DFT results

Q: What does DFT (PBEsol) give for AlNi in R-3m?
A: The bulk resistivity at room temperature is 5.3 uOhm cm.
Experiment gives AlNi (Pm-3m) a resistivity of 9.3 μΩ cm (300 K).

Q: What does DFT (PBEsol) give for alpha-Ta$_2$C?
A: The bulk resistivity at room temperature is 14.8 uOhm cm.
When it is measured, the resistivity is 49 μΩ cm (293 K).

Task: estimate the DFT (PBEsol) result for fluorite-type PtGa2 in Fm-3m.
Answer: bulk resistivity at room temperature 11.1 uOhm cm
Measurements on PtGa2 (Fm-3m) find a resistivity of 19.05 μΩ cm (single crystal, 293 K, four-probe).

Q: What does DFT (r2SCAN) give for fcc Ir in Fm-3m (+3% biaxial strain in the (001) plane, other dimensions held)?
A: The bulk resistivity at room temperature is 6.9 uOhm cm.
When unstrained Ir (fcc, Fm-3m) is measured, the resistivity is 5.3 μΩ cm (273 K).